V6SiC4 in Cmcm | DFT (r2SCAN) | average volume per atom: 10.2 A^3/atom
MgB2C2 in Pnnm | DFT (r2SCAN) | average volume per atom: 9.2 A^3/atom
NiPtPb3 in Pnma | DFT (r2SCAN) | average volume per atom: 22.8 A^3/atom
Y3GaO6 in Cmc21 | hybrid DFT (HSE06) | average volume per atom: 13.2 A^3/atom
Mg2MoO4 in Fd-3m | r2SCAN+U | average volume per atom: 11.1 A^3/atom
KBeAs in P63/mmc | r2SCAN+rVV10 | average volume per atom: 22.3 A^3/atom
K2NbO3Cl in I4mm | DFT (r2SCAN) | average volume per atom: 19.2 A^3/atom
K2Th2As3 in R-3m | rev-vdW-DF2 | average volume per atom: 35.2 A^3/atom
CuVS3 in Pnma | r2SCANh | average volume per atom: 18.0 A^3/atom
TaBO4 in I41/amd | hybrid DFT (HSE06) | average volume per atom: 8.8 A^3/atom [measured: volume 8.82 Å³/atom (diffraction)]
Ho3Cu3AlSi2 in Cmc21 | DFT (r2SCAN) | average volume per atom: 18.4 A^3/atom
PtAu2Se4 in P2/m | r2SCAN+D4 | average volume per atom: 24.9 A^3/atom